Volume: calculated and measured

### alpha-MnSe (Fm-3m)
| source | value | notes |
|---|---|---|
| DFT-PBE | 19.66 Å³/atom | calculated |
| DFT-r2SCAN | 19.93 Å³/atom | calculated |
| DFT-HSE06 | 20.32 Å³/atom | calculated |
| expt. | 20.66 Å³/atom | diffraction |

### SmRhIn (P-62m)
| source | value | notes |
|---|---|---|
| DFT-r2SCAN | 21.8 Å³/atom | calculated |
| DFT-PBE | 22.24 Å³/atom | calculated |
| expt. | 21.57 Å³/atom | diffraction |

### Na2SiO2(OH)2·5H2O (P21)
| source | value | notes |
|---|---|---|
| r2SCAN+rVV10 | 8.31 Å³/atom | calculated |
| expt. | 8.80 Å³/atom | diffraction |

### CaWO4 (I41/a)
| source | value | notes |
|---|---|---|
| DFT (LDA) | 12.18 Å³/atom | calculated |
| DFT-HSE06 | 13.16 Å³/atom | calculated |
| PBE0 | 13.13 Å³/atom | calculated |
| expt. | 13.03 Å³/atom | diffraction |
| expt. | 13.02 Å³/atom | 298 K, diffraction |
| expt. | 13.04 Å³/atom | 298 K, diffraction |

### CaZn2(AsO4)2·4H2O (Pc)
| source | value | notes |
|---|---|---|
| DFT-r2SCAN | 10.85 Å³/atom | calculated |
| expt. | 10.87 Å³/atom | diffraction |

### EuPdIn (Pnma)
| source | value | notes |
|---|---|---|
| DFT-PBE | 24.1 Å³/atom | calculated |
| DFT-r2SCAN | 23.65 Å³/atom | calculated |
| PBE+U | 24.94 Å³/atom | calculated |
| expt. | 23.71 Å³/atom | diffraction |

### EuAu2Si2 (I4/mmm)
| source | value | notes |
|---|---|---|
| DFT-PBE | 19.52 Å³/atom | calculated |
| DFT-r2SCAN | 19.21 Å³/atom | calculated |
| expt. | 19.26 Å³/atom | diffraction |

### Rb3YF6 (I4/mmm)
| source | value | notes |
|---|---|---|
| PBE+U | 23.72 Å³/atom | calculated |
| AFQMC on the volume (with the RPA's size correction) | 23.18 Å³/atom | calculated |
| DFT-r2SCAN | 23.48 Å³/atom | calculated |
| expt. | 20.16 Å³/atom | diffraction |

### C4H14Cl2N2OV (C2/c)
| source | value | notes |
|---|---|---|
| r2SCAN+rVV10 | 9.7 Å³/atom | calculated |
| expt. | 10.23 Å³/atom | 180 K, diffraction |

### C9H20Br4ClN (I-4)
| source | value | notes |
|---|---|---|
| r2SCAN+rVV10 | 10.88 Å³/atom | calculated |
| expt. | 11.22 Å³/atom | 123 K, diffraction |

### Cd3(C4O4)2(OH)2 (C2/m)
| source | value | notes |
|---|---|---|
| r2SCAN+rVV10 | 11.55 Å³/atom | calculated |
| expt. | 11.71 Å³/atom | 291 K, diffraction |

### Pb3FeF9·H2O (P-1)
| source | value | notes |
|---|---|---|
| r2SCAN+U | 13.39 Å³/atom | calculated |
| expt. | 13.47 Å³/atom | 293 K, diffraction |

### Ce5Rh4 (Pnma)
| source | value | notes |
|---|---|---|
| DFT-r2SCAN | 23.07 Å³/atom | calculated |
| expt. | 23.33 Å³/atom | diffraction |

### NdAlO3 (R-3c)
| source | value | notes |
|---|---|---|
| DFT-r2SCAN | 10.61 Å³/atom | calculated |
| DFT-PBEsol | 10.42 Å³/atom | calculated |
| DFT-PBE | 10.78 Å³/atom | calculated |
| expt. | 10.69 Å³/atom | diffraction |

### Sc3Mn3Al7Si5 (P63/mmc)
| source | value | notes |
|---|---|---|
| DFT-r2SCAN | 14.68 Å³/atom | calculated |
| expt. | 15.24 Å³/atom | 299 K, diffraction |

### SmPd3B (Pm-3m)
| source | value | notes |
|---|---|---|
| DFT-PBEsol | 15.89 Å³/atom | calculated |
| SevenNet-l3i5 (machine-learned potential) | 16.58 Å³/atom | calculated |
| DFT-r2SCAN | 16.43 Å³/atom | calculated |
| expt. | 14.36 Å³/atom | diffraction |